* TiAs (F-43m): r²SCAN calculated energy band gap 0.00 eV; vs lab value: TiAs (P63/mmc): band gap = 0 eV (metallic, no gap)